We ran DFT (r2SCAN) on WZr$_4$C$_5$ (R$\bar{3}$m) (-1% isotropic strain within the (0001) plane) and found that its average volume per atom is 12.3 Å^3/atom. When bcc beryllium is calculated with PET-OMAD-S (machine-learned potential), the average volume per atom is 7.8 Å^3/atom. Experiment gives Be (P63/mmc) a volume of 8.11 Å³/atom (diffraction). We ran DFT (r2SCAN) on ordered Ge$_{0.5}$Si$_{0.5}$O$_2$ (Imm2) (at 7.5 GPa) and found that its average volume per atom is 15.6 Å^3/atom. When Co$_2$LaYSi$_2$ (P4mm) (at 2 GPa) is calculated with DFT-PBEsol, the average volume per atom is 17.6 Å^3/atom. When corundum-type diindium trioxide (+1.5% uniaxial deformation along [11$\bar{2}$0]) is calculated with PET-OMat-S (machine-learned potential), the average volume per atom is 13.3 Å^3/atom. Experimentally, unstrained In2O3 (R-3c) has a volume of 12.61 Å³/atom (diffraction). We ran PET-OMat-S (machine-learned potential) on Al5NP3As (Imm2) and found that its average volume per atom is 18.7 Å^3/atom. We ran GFN1-xTB (tight binding) on TiSi$_3$C$_4$ (P$\bar{4}$m2) and found that its average volume per atom is 11.3 Å^3/atom. When Ruddlesden-Popper distrontium stannate (I4/mmm) is calculated with DFT-PBEsol, the average volume per atom is 14.7 Å^3/atom. We ran MACE-MPA-0 (machine-learned potential) on NiRuGeSi (Pm) (-1% isotropic strain within the (001) plane) and found that its average volume per atom is 13.6 Å^3/atom. When GaAl2As3 (P3m1) is calculated with DFT-PBEsol, the average volume per atom is 22.9 Å^3/atom. We ran SevenNet-0 (machine-learned potential) on Al$_2$ZnSiO$_6$ (P4/mmm) and found that its average volume per atom is 9.7 Å^3/atom. We ran DFT (r2SCAN) on ordered InP$_{0.5}$Sb$_{0.5}$ (P3m1) and found that its average volume per atom is 30.3 Å^3/atom.